Simulation summary

Crystal  Space group  Functional  Volume per atom [Å³ per atom]  measured
Mn(BF4)2  Pnma  r²SCAN+U  11.5  volume 11.58 Å³/atom (diffraction)
tetragonal ZnBeO2  I-42d, tetragonal  DFT-r2SCAN  9.0  -
monoclinic TaCo2B2  C2/m, monoclinic  DFT-r2SCAN  9.7  -
cubic Ca3AsBr3  Pm-3m, cubic  DFT-r2SCAN  29.7  -
tetragonal Cu2FeI4  I-42m, tetragonal  r²SCAN+U  32.2  -
ClF5  Cmc21  r²SCAN+rVV10  13.3  -
triclinic NiV9O15  P-1, triclinic  r²SCAN+U  10.1  -
triclinic Pb3In4O12  P-1, triclinic  r²SCAN+rVV10  12.9  -
CaLa2H8  Immm  DFT-r2SCAN  11.6  -
orthorhombic BaGd2O4  Pnma, orthorhombic  DFT-r2SCAN  16.1  -
tetragonal Al2SiSe  I-42d, tetragonal  DFT-r2SCAN  23.4  -
MgGaVO4  Imma  r²SCAN+U  10.6  -
Al2SnO5  Cmcm  DFT-r2SCAN  10.9  -
tetragonal ordered Hg0.25Zn0.75Te  I-42m, tetragonal  DFT-r2SCAN  30.1  -
cubic ordered GaSb0.875P0.125  F-43m, cubic  DFT-HSE06  27.8  -
orthorhombic ZnInAlO4  Cmcm, orthorhombic  DFT-r2SCAN  11.5  -
rhombohedral AlAsO3  R-3, rhombohedral  DFT-r2SCAN  13.1  -
chalcopyrite AgGaTe2  -  r²SCAN+rVV10  30.1  volume 29.51 Å³/atom (diffraction)
cubic double perovskite Ba2CaMoO6  -  DFT-r2SCAN  14.8  volume 14.71 Å³/atom (diffraction)
orthorhombic CeNi6Zn6  Immm, orthorhombic  DFT-r2SCAN  13.3  -
Ti3V2Mn3  Immm  DFT-r2SCAN  13.6  -
Na2Sn2S5  C2/c  r²SCAN+rVV10  23.5  -
orthorhombic Hf2ZrN4  Cmcm, orthorhombic  DFT-r2SCAN  12.0  -
chalcopyrite LiAlTe2  -  HSEsol  29.2  -